trigonal ZrHfS2Se2 (space group P3m1, No. 156) was studied in r2SCAN+rVV10, where its ΔE relative to the Cm configuration equals 0.213 meV per atom.
epsilon-tricobalt nitride (+0.8% biaxial strain in the (10-10) plane) was studied in HSEsol, where its highest spin moment of any atom equals 1.472 μ_B.
rhombohedral YCaPTe (space group R3m, No. 160) was studied in HSE06, where its atomic volume equals 27.2 Å^3/atom.
Cs4CdZnSi2 (space group C2/m) was studied in r²SCAN, where its hole effective mass mh* harmonically averaged over directions equals 0.626 m_e.
D019 Fe3Ge was studied in MS2, where its atomic volume equals 11.7 Å^3/atom. In experiments on Fe3Ge (P63/mmc), the volume is 12.21 Å³/atom (diffraction).
Within PBEsol, rhombohedral Al3GaSc2 (space group R-3m, No. 166) is found to have a min. optical phonon freq. at Γ (imag. as negative) of 111.6 1/cm.
Within r²SCAN, Sn3Ge2Si (space group P3m1) (-0.75% biaxial strain in the (0001) plane) is found to have an atomic volume of 28.1 Å^3/atom.
tetragonal V2BiRbO6 (space group I-42m, No. 121) was studied in WC (remark: doubtful: it includes the strain energy of another functional's geometry), where its formation energy equals -1.98 eV atom⁻¹.
Within HSE06, chalcopyrite silver aluminum sulfide (-2% biaxial strain in the (100) plane) is found to have a calculated minimum vertical band gap of 3.232 eV, a strain energy of 3.475 meV per atom and a mean biaxial stress (tension positive) of -1.458 GPa. In experiments on unstrained AgAlS2 (chalcopyrite, I-42d), the band gap is 3.13 eV.
Within BEEF-vdW, monoclinic Pt4Co2Ni2Fe (space group Cm, No. 8) is found to have a N(E) within ~0.2 eV of EF of 1.000 states/eV per atom, a spin polarisation near the Fermi level of -56.72 % and a highest spin moment of any atom of 2.944 μ_B.
trigonal IrMo2O6 (space group P-3m1, No. 164) (at 2.5 GPa) was studied in PBEsol (remark: not the ground state), where its net spin moment equals 0.41 μ_B/atom.
Sc4FeAl3 (space group P4/mmm) was studied in PBEsol, where its N(E) within ~0.2 eV of EF equals 0.371 states/eV per atom.
Ti2MnPt2CoAl2 (space group C222) (C222 order) was studied in PBEsol, where its atomic volume equals 13.5 Å^3/atom.
Within PBEsol, tetragonal Pd2PtCa (space group P4/mmm, No. 123) is found to have a bulk modulus B of 135 GPa.
Within RS-DDH, scheelite-type yttrium orthovanadate is found to have a calculated band gap of 4.83 eV. As measured, YVO4 (I41/amd) has an optical gap of 4.0 eV (approximate absorption edge).
rhombohedral Nb2Pb3O8 (space group R-3m, No. 166) was studied in HSE06, where its calculated band gap equals 4.15 eV. Experiment gives Nb2Pb3O8 (phase not stated) a band gap of 2.72 eV.
monoclinic Sn2Sb3O10 (space group C2/m, No. 12) was studied in r²SCAN, where its N(E) within ~0.4 eV of EF equals 0.186 states/eV per atom.
Within optB88-vdW, trigonal RhIrSrO6 (space group P312, No. 149) is found to have a calculated band gap of 0.00 eV.
B1 zinc oxide (+1.5% uniaxial strain along [001], other dimensions held) was studied in PBEsol, where its strain energy equals 0.938 meV per atom and its tension-positive uniaxial stress equals 3.540 GPa.
Within PET-OMat-S (machine-learned potential), orthorhombic SnHg2STeSe (space group Cmcm, No. 63) is found to have a formation energy of -0.14 eV atom⁻¹.
rhombohedral Zn4NaAs3 (space group R-3m, No. 166) (+0.8% uniaxial strain along [11-20]) was studied in PET-OMat-S (machine-learned potential), where its strain energy equals 0.304 meV per atom and its tension-positive uniaxial stress equals 0.553 GPa.
TaW4Mo4 (space group I4/mmm) was studied in r²SCAN, where its lattice parameter a equals 9.522 angstrom, its lattice constant c equals 3.172 angstrom, its mass density equals 15.01 g/cm3 and its average nearest-neighbor distance equals 2.727 angstrom.
Within PBEsol, monoclinic Co2Ti3ZrSi2 (space group Pm, No. 6) is found to have an atomic volume of 14.7 Å^3/atom.
Within r2SCAN+SOC, CoCl2 (space group P-3m1) (remark: doubtful: it includes the strain energy of another functional's geometry) is found to have an energy relative to the R-3m phase of 0.30 meV per atom.
Within rigid-ion Morse (force field), CuAlO2 (space group R3m) is found to have an atomic volume of 9.3 Å^3/atom. Measurements on CuAlO2 (R-3m) find a volume of 10.04 Å³/atom (diffraction).
Within HSE06, orthorhombic IrCoLa (space group Imma, No. 74) (at 20 GPa) is found to have a min. optical phonon freq. at Γ (imag. as negative) of 68.84 1/cm.
trigonal HfNbCPb (space group P-3m1, No. 164) was studied in PET-OMAD-S (machine-learned potential), where its elastic stiffness c44 equals 66.63 GPa, its Poisson's ratio (Hill) equals 0.280, its longitudinal wave speed cL in a polycrystal equals 4.284 km s⁻¹, its shear sound speed (polycrystalline) equals 2.368 km s⁻¹ and its θD from elastic constants equals 306.2 K.
hexagonal Al3Co (space group P63/mmc, No. 194) (+0.75% uniaxial strain along [0001]) was studied in PET-OMat-S (machine-learned potential), where its atomic volume equals 14.2 Å^3/atom.
tetragonal CuPt8 (space group I4/mmm, No. 139) was studied in BLYP, where its N(E) within ~0.2 eV of EF equals 1.465 states/eV per atom.
rhombohedral HgNi2AgSc4 (space group R-3m, No. 166) was studied in r²SCAN, where its bulk modulus B equals 101 GPa.
tetragonal ZrPr2O2 (space group I4/mmm, No. 139) was studied in PBEsol, where its ⟨d⟩ from the Pr site to its 4 NNs equals 2.277 angstrom.
Within N12-SX, orthorhombic Li2RbBrCl2 (space group Immm, No. 71) is found to have a calculated band gap of 6.13 eV.